GaAl$_2$N$_3$ (Cmc2$_1$, orthorhombic) (under +3% shear between [010] and [100]) was studied in PBE0@PBE, where its calculated bandgap equals 5.41 eV. Measurements on GaAl2N3 (alloy, P63mc) find a band gap of 4.87 eV (film, optical transmittance and reflectance).
Within DFT-PBE, rocksalt vanadium nitride (Fm$\bar{3}$m, cubic) is found to have a volumetric mass density of 6.166 g/cc, a mean nearest-neighbor separation of 2.060 Å, a unit cell dimension a of 4.120 Å and an average of the 6 shortest interatomic distances from the V site of 2.060 Å. Experimentally, it has a density of 6.13 g/cm³ (face-centred cubic) and a = 4.129 Å (fcc).
Within rigid-ion Morse (force field), NiZnTi$_2$O$_6$ (R3, rhombohedral) (-1% axial strain in the [1$\bar{1}$00] direction) is found to have a ΔE vs. the undeformed cell of 0.861 meV per atom and a uniaxial normal stress (compression negative) of -2.662 GPa.
Within vdW-DF-C09, LiC$_{12}$ (P6/mmm, hexagonal) (+1.2% axial strain in the [1$\bar{1}$00] direction) (remark: doubtful: it includes the strain energy of another functional's geometry) is found to have a ΔE vs. the undeformed cell of -4.178 meV per atom.
ScPb$_2$TaO$_6$ (Pmm2, orthorhombic) (Pmm2-ordered, unlike-pair fraction 67%) was studied in MACE-MPA-0 (machine-learned potential), where its ΔH$_f$ equals -2.51 eV atom⁻¹.
Within rSCAN, rocksalt niobium carbide is found to have a density of electronic states g(E) within roughly 0.2 eV on either side of the Fermi level of 0.352 states/eV per atom and an avg. Fermi velocity v$_F$ of 8.475 10⁵ m/s.
Within Stillinger-Weber (force field), Hg$_5$S$_4$Se (R3m, rhombohedral) (remark: without LO-TO splitting) is found to have a highest-frequency Γ mode without LO–TO splitting of 346 cm⁻¹.
MgCo$_2$ (P6$_3$/mmc, hexagonal) (NM calculation) was studied in DFT (LDA), where its energy relative to the ferromagnetically initialized state equals 14.87 meV per Co atom.
W$_2$Ti$_2$S$_3$Se$_5$ (Pm, monoclinic) was studied in PBE+D3(BJ), where its ΔH$_f$ equals -0.85 eV atom⁻¹.
Within DFT-PBEsol, InAl$_2$N$_3$ (P3m1, trigonal) is found to have a unit cell dimension a of 3.229 Å, a c-axis length of 8.018 Å, a volumetric mass density of 4.835 g/cc and a mean nearest-neighbor separation of 1.922 Å.
VMoCl$_6$ (P$\bar{3}$1m, trigonal) (+2% biaxial strain parallel to (10$\bar{1}$0)) was studied in rVV10, where its magnetic moment equals 0.49 μB per atom.
Within revTPSS, MgGe$_3$O$_4$ (P4mm, tetragonal) is found to have a calculated min. direct gap of 1.597 eV.